PBEsol gives orthorhombic CsPbBr3 in Pnma (+1% uniaxial strain along [100]) a hole mass (harmonic mean over directions) of 1.448 m_e, an energy relative to the unstrained cell of 0.109 meV/atom and a uniaxial stress, positive in tension of 0.119 GPa. Measurements on unstrained CsPbBr3 (Pnma) find a hole mass of 0.24 m_e (single crystal, angle-resolved photoelectron spectroscopy).